* intermetallic Nb2Ga in I4/mmm: r2SCAN N(E) within ~0.2 eV of E_F 0.932 states/eV per atom, average band velocity magnitude at E_F 2.858 10⁵ m/s
* Sn2SSeTe2 in P3m1: vdW-DF-cx mean atomic volume 27.4 Å³/atom
* SnSi3 in R3m: HSE06 mean atomic volume 23.5 Å³/atom
* delafossite YCuO2 in R-3m: HSE06 computed bandgap energy 3.93 eV [measured: YCuO2 (phase not stated): optical gap = 3.5 eV]
* V2In in I4/mmm, -1.5% uniaxial strain along [001]: vdW-DF-cx mean atomic volume 15.7 Å³/atom
* cesium magnesium iodide Cs2MgI4 in I4/mmm: HSE06 m_e* 0.43 m_e
* lanthanum yttrium oxide La3YO6 in Cm: HISS mean atomic volume 15.6 Å³/atom
* PbAt2 in P63mc: r2SCAN+rVV10 m_e* 0.22 m_e
* KRbMg2Ag2Te4 in C222: r2SCAN m_e* 0.19 m_e
* Sr2H3Br in P-3m1: PBEsol static ε_r 10.9
* intermetallic PdAuCuSn2 in P3m1: HSE06 mean atomic volume 18.9 Å³/atom
* AlPO4 in P21, +1.2% biaxial strain in the (001) plane: HSE06 (remark: without LO-TO splitting) ω_max(Γ) 1280 cm^-1
* barium strontium sulfide BaSr3S4 in P4/mmm: PBEsol harmonic mean of the directional hole effective masses 0.515 m_e, isotropic shear modulus μ (Hill approximation) 31.48 GPa, Young's modulus E in the Hill approximation 78.33 GPa, second-order elastic constant C11 90.35 GPa, second-order elastic constant C12 44.30 GPa
* lithium lanthanum bismuth telluride Li2LaBiTe4 in P2/m: BEEF-vdW formation energy per atom -0.94 eV/atom
* GeBi4Te7 in P-3m1, (0001)-plane biaxial strain: -3%: LDA mean atomic volume 30.9 Å³/atom
* In3GaP3Sb in Pmm2: PBEsol isotropic shear modulus μ (Hill approximation) 30.16 GPa, Young's modulus E in the Hill approximation 77.67 GPa, Poisson's ratio from the Hill-averaged bulk and shear moduli 0.287, empirically predicted hardness H_V 4.554 GPa, longitudinal wave speed c_L in a polycrystal 4.482 km/s, polycrystalline shear wave velocity 2.448 km/s
* intermetallic TaNiGa in F-43m, (001)-plane biaxial strain: -2%: optB88-vdW mean atomic volume 15.4 Å³/atom
* K2Na2ZrS3Se in Cm: DD-r2SCANH computed bandgap energy 5.39 eV
* SrSnF6 in Fm-3m: PBEsol Poisson's ratio from the Hill-averaged bulk and shear moduli 0.333
* Hf2TiMnAl3 in P6mm: SCAN+rVV10 (remark: doubtful) mean atomic volume 16.9 Å³/atom
* lead cadmium telluride Pb4CdTe5 in Immm: PBEsol (remark: doubtful: the gap is so narrow that the bands may be crossed or inverted) computed bandgap energy 0.03 eV
* RbAg3TeSe in P3m1: MACE-MPA-0 (machine-learned potential) isotropic shear modulus μ (Hill approximation) 6.45 GPa, Young's modulus E in the Hill approximation 16.44 GPa, second-order elastic constant C11 24.86 GPa, second-order elastic constant C12 9.59 GPa, second-order elastic constant C13 8.06 GPa, second-order elastic constant C33 13.59 GPa
* Hf2ZrTa3Cr6 in Cmmm: PBEsol formation energy per atom 0.12 eV/atom
* α-W2C in P-3m1: LDA (remark: doubtful: it includes the strain energy of another functional's geometry) formation energy per atom -0.01 eV/atom [measured: formation enthalpy = -26.4 kJ/mol, or -0.0912 eV/atom (298 K)]
* AgCdPO4 in I-4: PBEsol second-order elastic constant C33 58.63 GPa, second-order elastic constant C44 13.15 GPa, Poisson's ratio from the Hill-averaged bulk and shear moduli 0.431, longitudinal wave speed c_L in a polycrystal 4.017 km/s, polycrystalline shear wave velocity 1.400 km/s, Debye temperature from elastic wave velocities 189.7 K
* monoclinic HfO2 in P21/c: evGW@r2SCAN computed direct gap E_g,dir 6.515 eV [measured: smallest direct gap = 5.61 eV (monoclinic, powder, 300 K, diffuse reflectance)]
* In2Al2GaP4As in Imm2: r2SCAN mean atomic volume 22.9 Å³/atom
* LaAl2Si2 in P-3m1, +2% biaxial strain in the (0001) plane: HSE06 (remark: without LO-TO splitting) ω_max(Γ) 355 cm^-1
* gallium nitride GaN in P42/mnm: PBEsol on HSE06 bands + SOC electron mobility averaged over all directions at room temperature 1546 cm2/V·s, electron mobility in the ab plane at room temperature 1495 cm2/V·s, electron mobility (∥ c, 300 K) 1648 cm2/V·s, directionally averaged hole mobility at room temperature 64.78 cm2/V·s, μ_h in the basal plane at room temperature 73.78 cm2/V·s, hole mobility μ_h along [001] at room temperature 46.78 cm2/V·s [measured: GaN (P63mc): electron mobility = 1265 cm²/(V s) (295 K, Hall mobility), electron mobility = 1000 cm²/(V s) (bulk), hole mobility = 10 cm²/(V s); GaN (hexagonal, P63mc): hole mobility = 10 cm²/(V s) (300 K); GaN (wurtzite, P63mc): electron mobility = 0.1 m²/(V s) (300 K), hole mobility = 30 cm²/(V s) (300 K)]
* Sr2CuO2F2 in I4/mmm: BLYP (remark: doubtful: it includes the strain energy of another functional's geometry) formation energy per atom -2.79 eV/atom
* intermetallic FeMoAl in P-3m1: PBEsol (remark: not the ground state) second-order elastic constant C13 111.8 GPa, second-order elastic constant C33 338.0 GPa, second-order elastic constant C44 53.62 GPa, max. Γ phonon freq. (computed cell) 396.1 cm^-1, largest local spin magnetic moment μ_spin 1.648 Bohr magnetons, energy of mixing ΔE_mix (reference states: Fe2Al and Mo2Al, both in space group P-3m1) 101.0 meV/atom
* calcium gold oxide CaAuO2 in C2/m: r2SCAN average nearest-neighbor distance at the 6-coordinate Ca site 2.458 Å